Simulation summary

SevenNet-l3i5 (machine-learned potential) run on orthorhombic PtSi (Pnma) finished: volume = 15.4 Å³/atom; vs lab value: volume 14.95 Å³/atom (diffraction)